- YNbS4 in I41/a: MACE-MPA-0+D3(BJ) (machine-learned potential) lowest optical phonon at the zone centre (negative if imaginary) 37.25 cm⁻¹
- 2H delafossite CuCrO2, ++−− spin pattern: PBEsol largest spin moment on one atom 2.812 μB, energy relative to the parallel start -1.349 meV per Cr atom; vs expt.: CuCrO2 (R-3m): ordered moment = 2.8 μB (for Cr, give or take 0.2, the largest moment of an elliptical helix, at 5 K, by neutron diffraction, on a single crystal)
- AlB2-type HfB2, +3% strain applied along the [0001] axis: CHGNet 0.3.0 (machine-learned potential) lowest optical phonon at the zone centre (negative if imaginary) 221.3 cm⁻¹
- NaBaHgBi in F-43m, +1% biaxial strain in the (111) plane: QSGW calculated smallest direct gap 1.287 eV